Calculated properties

According to PET-OMat-S (machine-learned potential), ZrTiPt (I4mm) has a stiffness matrix element C44 of 71.02 GPa, a Poisson's ratio (Voigt–Reuss–Hill average) of 0.343, a polycrystalline longitudinal elastic wave velocity v_l of 4.539 km s⁻¹, a speed of sound (shear waves, polycrystal) of 2.222 km s⁻¹ and a Θ_D (elastic) of 283.0 K.

At the HSE06 hybrid DFT level, tetragonal Al4La (I4/mmm) (fixed Mg4La cell) shows a N(E) within ~0.2 eV of E_F of 0.451 states/eV per atom.

At the r²SCAN+D3(BJ) level, orthorhombic Li2ZnI4 (Cmmm) shows a static k value of 14.

At the r2SCAN meta-GGA level, monoclinic La6Sb3Se2S (C2/m) (+3% uniaxial strain parallel to [010]) (remark: without LO-TO splitting) shows a highest phonon wavenumber at q = 0 (without LO–TO splitting) of 194 cm⁻¹.

At the DFT (PBEsol) level, trigonal TaMo3CN3 (P3m1) shows a density of 8.943 g cm⁻³, a nearest-neighbor distance averaged over all atoms of 1.951 Å, an a of 3.065 Å, a c of 11.93 Å and an average distance from the Mo site to its 4 nearest neighbors of 2.018 Å.

According to HSE06 hybrid DFT, monoclinic VTiGe4 (C2/m) has a calculated energy band gap of 0.0 eV.

According to DFT (PBEsol), tetragonal VAg3Cu2 (P4/mmm) (remark: not the ground state; doubtful) has a formation energy of 0.2 eV/atom.

At the r²SCAN+D3(BJ)-ATM level, β-Sn (I41/amd) (+1.2% biaxial strain in the (100) plane) shows an atomic volume of 27 Å3/atom. In the lab, unstrained Sn (I41/amd) shows a volume of 27.05 Å³/atom (diffraction).

According to DD-RSH-CAM, KICl2 (C2/c) has a calculated energy band gap of 5.2 eV.

According to r²SCAN+D3(BJ), NaSnN (P63mc) has a calculated energy band gap of 1.6 eV.

At the r²SCAN+rVV10 level, Mo4S3SeTe4 (P3m1) (-1.6% biaxial strain in the (0001) plane) shows a lowest Γ-point phonon frequency excluding acoustic modes (imaginary reported as negative) of 15.97 cm⁻¹.

At the SCAN level, MgNi (P4/mmm) shows a N(E) within ~0.2 eV of E_F of 0.341 states/eV per atom and a Fermi velocity averaged over the Fermi surface of 6.130 10⁵ m/s.

At the HSE06 hybrid DFT level, monoclinic LiVSe3 (Cm) shows an a of 12.92 Å, a unit-cell parameter b of 3.889 Å, a c of 5.828 Å, a density of 3.755 g cm⁻³, a nearest-neighbor distance averaged over all atoms of 2.298 Å and a mean shortest distance from Se to any other atom of 2.250 Å.

At the HSE06 hybrid DFT level, tetragonal NbIr2 (I4/mmm) (remark: doubtful: it relaxed to a cell whose proportions differ from the given one's by over 8%; without LO-TO splitting) shows a highest phonon wavenumber at q = 0 (without LO–TO splitting) of 193 cm⁻¹.

According to DFT-LDA, tetragonal SnGe4C (I-4m2) (P = 3 GPa) has a lowest Γ-point phonon frequency excluding acoustic modes (imaginary reported as negative) of 53.07 cm⁻¹.

According to r2SCAN meta-GGA, orthorhombic Ca2CuO3 (Immm) (+0.5% uniaxial strain parallel to [001]) has a lowest Γ-point phonon frequency excluding acoustic modes (imaginary reported as negative) of 164.7 cm⁻¹.

According to DD-r²SCANH, orthorhombic CdZnSeTe (I2_12_12_1) (P = 8 GPa) has a calculated energy band gap of 2.2 eV.

According to DFT (PBEsol), tetragonal Sn5Se4Te (I4/mmm) has a shear modulus (VRH average) of 28.08 GPa, an E_VRH of 71.67 GPa, a stiffness matrix element C11 of 89.60 GPa, a stiffness matrix element C12 of 59.77 GPa, a stiffness matrix element C13 of 9.80 GPa and a stiffness matrix element C33 of 142.4 GPa.

At the DFT (PBEsol) level, In2AlAs2Sb (I-4m2) shows a B_0 of 55 GPa.

According to AM05, orthorhombic KS (Immm) has a calculated energy band gap of 1.7 eV.

According to DFT-LDA, Cs2CaCl4 (I4/mmm) has an average ε_∞ of 2.641, a directionally averaged long-wavelength refractive index of 1.625 and an optical birefringence (extraordinary minus ordinary) of -0.001.

According to HSE06 hybrid DFT, hexagonal YTlSSe (P-6m2) has an atomic volume of 28 Å3/atom.

At the HISS level, hexagonal Pt2B (P6_3/mmc) (remark: doubtful: it includes the strain energy of another functional's geometry) shows an energy difference ΔE with respect to the Pnnm phase of 115.8 meV per atom.

According to rev-vdW-DF2, monoclinic Rb4Pd2AsP3 (Pm) has a formation energy referenced to the Cmcm phases of Rb2PdP2 and Rb2PdAs2 of 2.804 meV per atom.

According to DFT (PBEsol), monoclinic K3NaSiCN4 (Cm) has a m_e* of 0.65 m_0.

At the DFT (PBEsol) level, LiYPdSn (F-43m) shows a formation energy of -0.9 eV/atom.

According to DFT (PBEsol), monoclinic Sr2HfSnO6 (C2/m) (fixed Sr2TiSnO6 cell) (remark: without LO-TO splitting) has a highest phonon wavenumber at q = 0 (without LO–TO splitting) of 854 cm⁻¹.

According to PET-OMAD-S (machine-learned potential), cubic Ca2AuSi (Fm-3m) (remark: without LO-TO splitting) has a highest phonon wavenumber at q = 0 (without LO–TO splitting) of 219 cm⁻¹.

According to DFT (PBEsol), SrCP2 (R-3m) has a lowest Γ-point phonon frequency excluding acoustic modes (imaginary reported as negative) of 98.28 cm⁻¹.

At the DFT (PBEsol) level, orthorhombic Li2GeSSe2 (Imm2) shows an atomic volume of 22 Å3/atom.

According to DFT (PBEsol), orthorhombic BeHg3S2Se2 (Fmm2) ((001) biaxial strain, ε = -1%) has a strain energy per atom of 0.912 meV per atom and a half-trace of the in-plane stress tensor (compression negative) of -0.629 GPa.

At the r²SCAN+rVV10 level, orthorhombic WMoIrCo (Pmmm) shows a N(E) within ~0.2 eV of E_F of 0.497 states/eV per atom and a Fermi velocity averaged over the Fermi surface of 6.354 10⁵ m/s.